Simulation summary

## Mo8 Nb2 Ta1 (space group C2/m, #12), +1% biaxial strain in the (001) plane
HISS+SOC results
density of states within about 0.4 eV of the Fermi level: 0.379 states/eV per atom

## PbHfS3 (space group R3c), -1.6% biaxial strain in the (0001) plane
PET-OMat-S (machine-learned potential) results
volume: 24 Å³/atom
measured: unstrained PbHfS3 (Pnma): volume = 23.40 Å³/atom (diffraction)

## In1 Sb2 Sn1 (space group P4/mmm, #123), -3% biaxial strain in the (001) plane, other dimensions held
DFT (r2SCAN) results
mean in-plane stress, positive in tension: -5.716 GPa

## Co3 La1 Pu4 (space group I4/mcm, #140)
AM05 results
remark: doubtful: it includes the strain energy of another functional's geometry
energy of formation: 0.0 eV/atom

## B4 Cr2 Mn1 (space group Immm, #71)
RPA@PBEsol results
remark: doubtful: it includes the strain energy of another functional's geometry
energy of formation: -0.4 eV/atom

## In1 Si1 Ti2 (space group P4/mmm, #123), on the lattice of Ti2InGa
DFT (r2SCAN) results
density of states within about 0.2 eV of the Fermi level: 0.517 states/eV per atom
mean Fermi velocity: 3.547 10⁵ m/s
shear modulus (Hill average): 42.98 GPa
Young's modulus (Hill average): 113.1 GPa
elastic constant C11: 202.1 GPa
elastic constant C12: 51.29 GPa

## Al1 B2 Lu1 O6 (space group R-3, #148)
DFT (r2SCAN) results
calculated band gap: 6.5 eV

## Mo1 Si1 Zr1 (space group P-62m, #189)
PET-OMat-S (machine-learned potential) results
bulk modulus: 169 GPa

## C15 HfW2 (space group Fd-3m)
PET-OMat-S (machine-learned potential) results
lowest optical phonon at the zone centre (negative if imaginary): 123.9 cm⁻¹

## Au1 In4 P2 (space group C2/m, #12)
SevenNet-0 (machine-learned potential) results
remark: without LO-TO splitting
top optical phonon: 257 cm-1

## C2 Nb1 W1 (space group Pmm2, #25), +2% uniaxial strain along [100]
DFT (r2SCAN) results
volume: 11 Å³/atom

## Ga1 Mg1 Ru1 (space group Cmcm, #63)
optB88-vdW results
density of states within about 0.2 eV of the Fermi level: 0.440 states/eV per atom

## Ga2SeS (space group R3m)
r²SCAN+D3(BJ) results
lowest optical phonon at the zone centre (negative if imaginary): 75.64 cm⁻¹

## Cd1 Co1 F5 (space group Immm, #71), spins alternating (110) planes
hybrid DFT (HSE06) results
volume: 14 Å³/atom

## MgCd2Sn2Te5 (space group R-3m)
DFT (PBEsol) results
volume: 28 Å³/atom

## SiN2 (space group Pa-3), -1.2% uniaxial strain along [001]
HSE12 results
calculated band gap: 7.4 eV

## Ga1 Ni5 P1 (space group P4/mmm, #123)
DFT (PBEsol) results
volume: 11 Å³/atom

## hexagonal lanthanum sesquioxide, -2% uniaxial strain along [11-20]
PET-OMat-S (machine-learned potential) results
energy relative to the unstrained cell: 1.503 meV/atom
uniaxial stress, positive in tension: -1.451 GPa

## 2H-CuGaO2 (space group P63/mmc), +2% uniaxial strain along [0001], other dimensions held
DFT (PBEsol) results
mean distance to the nearest neighbour: 1.910 Å
shortest distance from O to its first shell of neighbours: 1.877 Å
longest distance from O to its first shell of neighbours: 2.006 Å

## Al2 Ge1 Mg1 O6 (space group P-3m1, #164), -2.4% biaxial strain in the (0001) plane, other dimensions held
DFT-LDA results
calculated band gap: 0.6 eV

## Mo1 N4 Nb1 Ti2 (space group R3m, #160)
SevenNet-0 (machine-learned potential) results
lowest optical phonon at the zone centre (negative if imaginary): 67.47 cm⁻¹

## Cd1 Cu3 Mg2 Y3 (space group Amm2, #38), -0.75% biaxial strain in the (001) plane
DFT (r2SCAN) results
lattice constant a: 3.916 Å
lattice constant b: 12.80 Å
lattice constant c: 7.499 Å
density: 5.463 g/cm³
mean distance to the nearest neighbour: 2.808 Å
shortest distance from Y to its first shell of neighbours: 2.971 Å

## Pd3 Zn1 (space group P63/mmc, #194)
DFT (r2SCAN) results
density: 10.96 g/cm³
mean distance to the nearest neighbour: 2.719 Å
lattice constant a: 5.493 Å
lattice constant c: 4.459 Å
mean distance from the Zn site to its 12 nearest neighbours: 2.736 Å

## Mg2SiTe4 (space group I-42m)
evGW0@PBEsol results
calculated band gap: 2.8 eV